Computed values

| formula | space group | system | measured | functional | remark | result |
|---|---|---|---|---|---|---|
| Mg2Ge2P3As | #6 | uniaxially strained by -1% along [001] | - | DFT-r2SCAN | - | lattice constant a 6.842 angstrom; b 8.155 angstrom; unit-cell edge length c 6.819 angstrom; volumetric mass density 3.292 g cm⁻³; avg. NN distance rNN 2.368 angstrom; minimum distance from Ge to its nearest neighbors 2.223 angstrom |
| Sc2Ti3N4 | #164 | -1% (0001) biaxial strain | - | DFT-r2SCAN | - | lattice constant a 3.040 angstrom; unit-cell edge length c 12.49 angstrom; volumetric mass density 4.809 g cm⁻³; avg. NN distance rNN 2.130 angstrom; minimum distance from Ti to its nearest neighbors 2.095 angstrom; longest Ti bond length in the first coordination shell 2.120 angstrom |
| TiMnTe4 | P-3m1 | - | - | rev-vdW-DF2 | - | lattice constant a 3.764 angstrom; unit-cell edge length c 12.57 angstrom; volumetric mass density 6.602 g cm⁻³; avg. NN distance rNN 2.712 angstrom; minimum distance from Ti to its nearest neighbors 2.769 angstrom; longest Ti bond length in the first coordination shell 2.769 angstrom |
| Ba5SrTi4O14 | #38 | 4.5 GPa | - | DFT-r2SCAN | - | lattice constant a 5.593 angstrom; b 5.593 angstrom; unit-cell edge length c 20.93 angstrom; volumetric mass density 6.034 g cm⁻³; avg. NN distance rNN 2.144 angstrom; minimum distance from Ba to its nearest neighbors 2.619 angstrom |
| Zr6CN4O | #5 | - | - | DFT-r2SCAN | - | lattice constant a 5.642 angstrom; b 9.792 angstrom; unit-cell edge length c 5.650 angstrom; volumetric mass density 7.120 g cm⁻³; avg. NN distance rNN 2.253 angstrom; conventional unit-cell parameter β 109.4 degrees |
| SnGe3STeSe2 | #6 | Pm-type order, 46% pairs of dissimilar atoms | - | DFT-PBEsol | - | lattice constant a 4.096 angstrom; b 7.990 angstrom; unit-cell edge length c 5.728 angstrom; volumetric mass density 5.795 g cm⁻³; avg. NN distance rNN 2.640 angstrom |
| trimanganese dinitride (Mn3N2) | #139 | - | a = 2.977, c = 12.265 Å (powder, XRD Rietveld refinement) | DFT-PBEsol | not the ground state | lattice constant a 2.796 angstrom; unit-cell edge length c 11.86 angstrom; volumetric mass density 6.903 g cm⁻³; avg. NN distance rNN 1.896 angstrom; minimum distance from Mn to its nearest neighbors 1.859 angstrom; longest Mn bond length in the first coordination shell 1.995 angstrom |
| Ti2V2CN3 | #65 | uniaxially strained by +2.4% along [001] | - | DFT-r2SCAN | - | lattice constant a 5.893 angstrom; b 8.347 angstrom; unit-cell edge length c 3.037 angstrom; volumetric mass density 5.594 g cm⁻³; avg. NN distance rNN 2.059 angstrom; minimum distance from Ti to its nearest neighbors 2.071 angstrom |
| Cr4PtPdNi2 | #65 | 10 GPa | - | DFT-PBEsol | - | lattice constant a 5.033 angstrom; b 9.955 angstrom; unit-cell edge length c 3.679 angstrom; volumetric mass density 11.29 g cm⁻³; avg. NN distance rNN 2.350 angstrom; average nearest-neighbor distance at the 12-coordinate Cr site 2.538 angstrom |
| LiCd2InTe4 | #121 | - | - | DFT-PBEsol | - | lattice constant a 6.459 angstrom; unit-cell edge length c 12.78 angstrom; volumetric mass density 5.337 g cm⁻³; avg. NN distance rNN 2.757 angstrom |
| W3GaC2 | #194 | -1.6% (0001) biaxial strain | - | DFT-r2SCAN | - | lattice constant a 3.016 angstrom; unit-cell edge length c 18.57 angstrom; volumetric mass density 14.65 g cm⁻³; avg. NN distance rNN 2.226 angstrom; minimum distance from Ga to its nearest neighbors 2.773 angstrom; longest Ga bond length in the first coordination shell 3.016 angstrom |
| C14H18Br2At2N2 | P-1 | +1.5% uniaxial strain along [100] | - | DFT-r2SCAN | - | lattice constant a 7.846 angstrom; b 8.394 angstrom; unit-cell edge length c 8.725 angstrom; volumetric mass density 2.582 g cm⁻³; avg. NN distance rNN 1.298 angstrom; minimum distance from N to its nearest neighbors 1.351 angstrom |
| Ga2Al4N3As3 | #8 | uniaxially strained by -1% along [010] | - | DFT-r2SCAN | - | lattice constant a 18.70 angstrom; b 3.498 angstrom; unit-cell edge length c 6.195 angstrom; volumetric mass density 4.463 g cm⁻³; avg. NN distance rNN 2.060 angstrom; minimum distance from As to its nearest neighbors 2.306 angstrom |
| Hf2Ti4NiSb | Pm | -0.8% biaxial strain in the (100) plane | - | DFT-r2SCAN | - | lattice constant a 5.214 angstrom; b 5.122 angstrom; unit-cell edge length c 5.209 angstrom; volumetric mass density 8.701 g cm⁻³; avg. NN distance rNN 2.572 angstrom; minimum distance from Ti to its nearest neighbors 2.442 angstrom |
| WMoCo8Al2 | #156 | - | - | DFT-PBEsol | - | lattice constant a 4.618 angstrom; unit-cell edge length c 7.467 angstrom; volumetric mass density 9.696 g cm⁻³; avg. NN distance rNN 2.401 angstrom |
| Cd4ZnSTeSe3 | #5 | - | - | DFT-r2SCAN | - | lattice constant a 6.062 angstrom; b 30.48 angstrom; unit-cell edge length c 6.070 angstrom; volumetric mass density 5.399 g cm⁻³; avg. NN distance rNN 2.590 angstrom; conventional unit-cell parameter β 90.16 degrees |
| Ti4TaAl5 | P4/mmm | - | - | DFT-r2SCAN | - | lattice constant a 2.813 angstrom; unit-cell edge length c 20.43 angstrom; volumetric mass density 5.210 g cm⁻³; avg. NN distance rNN 2.813 angstrom |
| V2Ta3Nb2C7 | #160 | - | - | DFT-r2SCAN | - | lattice constant a 3.117 angstrom; unit-cell edge length c 52.86 angstrom; volumetric mass density 10.24 g cm⁻³; avg. NN distance rNN 2.180 angstrom; minimum distance from V to its nearest neighbors 2.122 angstrom; longest V bond length in the first coordination shell 2.165 angstrom |
| KErO2 | #166 | uniaxially strained by +1.6% along [0001] | unstrained KErO2 (α-NaFeO2 type, R-3m): a = 3.43, c = 18.58 Å (X-ray powder diffraction), density = 6.25 g/cm³ (X-ray density) | DFT-PBEsol | doubtful: the cells may be in different spin or electronic states, so their differences needn't come from the stated change | lattice constant a 3.403 angstrom; volumetric mass density 6.330 g cm⁻³; avg. NN distance rNN 2.403 angstrom; minimum distance from K to its nearest neighbors 2.780 angstrom; longest K bond length in the first coordination shell 2.780 angstrom; avg. transverse strain εT -0.540 % |
| NiRh3Co4 | #99 | uniaxially strained by -1.5% along [110] | - | DFT-PBEsol | - | lattice constant a 2.578 angstrom; unit-cell edge length c 13.99 angstrom; volumetric mass density 10.77 g cm⁻³; avg. NN distance rNN 2.486 angstrom; minimum distance from Ni to its nearest neighbors 2.555 angstrom; longest Ni bond length in the first coordination shell 2.581 angstrom |
| Rb4CdZnSn2 | #12 | - | - | DFT-PBEsol | - | lattice constant a 8.433 angstrom; b 11.26 angstrom; unit-cell edge length c 6.570 angstrom; volumetric mass density 4.032 g cm⁻³; avg. NN distance rNN 3.224 angstrom; conventional unit-cell parameter β 90.98 degrees |
| TaOsAgO6 | #149 | -1% (0001) biaxial strain | - | DFT-r2SCAN | - | lattice constant a 5.176 angstrom; unit-cell edge length c 4.861 angstrom; volumetric mass density 8.468 g cm⁻³; avg. NN distance rNN 1.994 angstrom; minimum distance from Ag to its nearest neighbors 2.338 angstrom; longest Ag bond length in the first coordination shell 2.338 angstrom |
| Ba4ZrTaRu2O12 | R-3m | +1% biaxial strain in the (0001) plane | - | DFT-r2SCAN | - | lattice constant a 5.939 angstrom; unit-cell edge length c 28.48 angstrom; volumetric mass density 6.960 g cm⁻³; avg. NN distance rNN 2.180 angstrom; minimum distance from Ta to its nearest neighbors 2.013 angstrom; longest Ta bond length in the first coordination shell 2.013 angstrom |
| WNb3S7Te | Pm | - | - | r2SCAN+rVV10 | - | lattice constant a 5.789 angstrom; b 3.345 angstrom; unit-cell edge length c 12.60 angstrom; volumetric mass density 5.545 g cm⁻³; avg. NN distance rNN 2.469 angstrom; conventional unit-cell parameter β 90.29 degrees |
| TiTa3Nb2Ru6 | P4mm | - | - | DFT-r2SCAN | - | lattice constant a 3.069 angstrom; unit-cell edge length c 19.86 angstrom; volumetric mass density 12.27 g cm⁻³; avg. NN distance rNN 2.687 angstrom |
| cobaltous oxide (CoO) | #216 | parallel spin configuration | CoO (cubic, Fm-3m): density = 6.43 g/cm³; CoO (zinc blende, F-43m): a = 4.544 Å | DFT-PBEsol | - | lattice constant a 4.351 angstrom; volumetric mass density 6.044 g cm⁻³; avg. NN distance rNN 1.884 angstrom |
| Ti6W5Al | Immm | +3% uniaxial strain along [100] | - | DFT-r2SCAN | - | lattice constant a 4.683 angstrom; b 6.245 angstrom; unit-cell edge length c 13.28 angstrom; volumetric mass density 10.54 g cm⁻³; avg. NN distance rNN 2.660 angstrom; minimum distance from Al to its nearest neighbors 2.795 angstrom |
| NiAsO2 | #1 | in the ferromagnetic phase | - | DFT-r2SCAN | - | lattice constant a 3.955 angstrom; b 5.185 angstrom; unit-cell edge length c 5.598 angstrom; volumetric mass density 5.383 g cm⁻³; avg. NN distance rNN 1.805 angstrom |
| Cr2TaWN4 | #156 | - | - | DFT-r2SCAN | - | lattice constant a 3.152 angstrom; unit-cell edge length c 10.46 angstrom; volumetric mass density 9.685 g cm⁻³; avg. NN distance rNN 1.916 angstrom |
| arsenic(II) sulfide (AsS) | #15 | - | a = 9.956, b = 9.308, c = 8.869 Å (single crystal, 298 K, single-crystal X-ray diffraction, on the paper's own axes); AsS (pararealgar, P21/c): density = 3.5 g/cm³ (from X-ray cell) | HSE06+D3 | - | lattice constant a 10.34 angstrom; b 9.100 angstrom; unit-cell edge length c 9.409 angstrom; volumetric mass density 3.294 g cm⁻³; avg. NN distance rNN 2.223 angstrom; conventional unit-cell parameter β 103.0 degrees |
| V3Cr5 | #229 | - | - | DFT-PBEsol | - | lattice constant a 5.720 angstrom; volumetric mass density 7.325 g cm⁻³; avg. NN distance rNN 2.477 angstrom |
| Ag2Ta2Se5S | #8 | - | - | DFT-r2SCAN | - | lattice constant a 14.72 angstrom; b 3.516 angstrom; unit-cell edge length c 8.110 angstrom; volumetric mass density 7.945 g cm⁻³; avg. NN distance rNN 2.584 angstrom; conventional unit-cell parameter β 90.35 degrees |